First-principles data

[LAK] SnO2 [Fd-3m], (001) facet, 6.7 Å film: calculated Eg^dir = 1.676 eV [measured: bulk SnO2 (rutile, P42/mnm): band gap 3.8 eV (powder, UV-vis-NIR diffuse reflectance)]
[PBEsol] Pb2Na2S3 [C2/m]: calculated Eg^dir = 1.359 eV
[HSE06] RuPS [P2_1/c]: calculated Eg^dir = 1.917 eV
[PBEsol] In5P2As2Sb [Cm], (010) surface, 6.5 Å film: calculated Eg^dir = 0.676 eV
[HSE06] AlIn4AsSb4 [Imm2], (100) facet, 9.0 Å film: calculated Eg^dir = 1.230 eV
[LDA] HgPb2S3 [C2/m], (100) facet, 18.0 Å film: calculated Eg^dir = 0.840 eV
[HISS] Pb2MgSSe2 [Imm2], (010) facet, 11.8 Å film: calculated Eg^dir = 2.054 eV
[PBEsol] Hg4PbSe5 [Imm2], (100) facet, 8.8 Å film: calculated Eg^dir = 1.013 eV
[HSE06] MoYN3 [Ama2], (010) facet, 14.4 Å film: calculated Eg^dir = 2.498 eV
[HSE12] Sn2Pb2SeTe3 [R-3m], (10-10) facet, 6.4 Å film: calculated Eg^dir = 0.647 eV
[HSE06+D3] Mo2SSe3 [Pmc21]: calculated Eg^dir = 1.789 eV
[r2SCAN] AlGa2N3 [C222_1]: calculated Eg^dir = 2.996 eV [measured: AlGa2N3 (alloy, P63mc): band gap 4.09 eV (film, photoluminescence peak)]
[HSE06] wolframite-type TaGaO4, (001) facet, 5.0 Å film: calculated Eg^dir = 4.649 eV
[r2SCAN] LiYI4 [P2/m], sheet, 2 layers: calculated Eg^dir = 2.689 eV
[HSEsol] Al2Si2O7, (010) film, about 12 Å thick (on the ordered crystal's own axes): calculated Eg^dir = 6.578 eV
[HISS] MgSnGe2O6 [C2/c], (001) surface, 10.7 Å film: calculated Eg^dir = 4.398 eV
[PBEsol] NbCoGe [F-43m]: calculated Eg^dir = 1.433 eV
[HSE06] ZnHgSSe [R3m], (11-20) facet, 4.0 Å film: calculated Eg^dir = 2.750 eV
[HSE06] HfIn2Cl2Br4 [C2/m], (001) facet, 11.9 Å film: calculated Eg^dir = 3.918 eV
[HSE06] PbCa2 [Pnma], (100) facet, 14.7 Å film: calculated Eg^dir = 0.876 eV [measured: bulk PbCa2 (Pnma): band gap 0.46 eV (temperature dependence of resistivity)]
[PBEsol] Si3Ge2Sn [I-4m2], (100) facet, 4.0 Å film, hydrogen-capped: calculated Eg^dir = 1.310 eV
[HSE06] Ca2CdO3 [P-3m1], (10-10) surface, 5.9 Å film: calculated Eg^dir = 2.868 eV
[MS-PBEl] wurtzite CdO, (11-20) facet, 14.5 Å film: calculated Eg^dir = 0.492 eV [measured: bulk CdO (Fm-3m): smallest direct gap 2.2 eV]
[r²SCAN+D4] NaAg2Cl3 [I4/mmm], (100) surface, 3.9 Å film: calculated Eg^dir = 2.786 eV
[r²SCAN+D3(BJ)-ATM] Ca2CdAsBi [Cmc2_1]: calculated Eg^dir = 0.779 eV
[HSE06+D3(BJ)] Ga5In3Se4S4 [Pm], freestanding sheet, 1 layer: calculated Eg^dir = 2.706 eV, direction-averaged hole mass mh (harmonic mean) = 2.859 m_0
[PBEsol] ZnBeS2 [Cm], (010) facet, 9.0 Å film: calculated Eg^dir = 2.975 eV
[GW (G0W0@r²SCAN)] Sn2SrSe3 [P-3m1], (10-10) facet, 3.7 Å film: calculated Eg^dir = 2.134 eV
[HSE06] ZnMgS2 [Pmn2_1]: calculated Eg^dir = 3.854 eV
[HSE06] CaSrSi [F-43m], (110) facet, 5.2 Å film: calculated Eg^dir = 0.928 eV
[r²SCAN+D3(BJ)-ATM] SnGe [P21], (100) surface, 12.6 Å film, hydrogen-capped: calculated Eg^dir = 0.872 eV
[PBEsol] ZrCu2SSeTe [C2/m], (001) facet, 21.1 Å film (remark: doubtful: the gap is so narrow that the bands may be crossed or inverted): calculated Eg^dir = 0.042 eV